Simulation summary

| crystal | space group | case | experiment | functional | result |
|---|---|---|---|---|---|
| CsPO2H2 | Pnma | - | a = 8.378, b = 6.627, c = 7.917 Å (298 K, diffraction, on the paper's own axes) | HSE06 | cell length a 8.700 Å; lattice parameter b 6.675 Å; lattice parameter c 8.114 Å; ρ 2.789 g/cc; average nearest-neighbour interatomic distance 1.724 Å; smallest interatomic separation 1.422 Å |
| Cr3Al | Pm-3n | Sn substituting for Al, 1 in 8 | - | r2SCAN | cell length a 4.588 Å; doped-site bond distance d_avg, averaged over the 12 nearest neighbours 2.633 Å; relative change in volume per atom 1.735 % |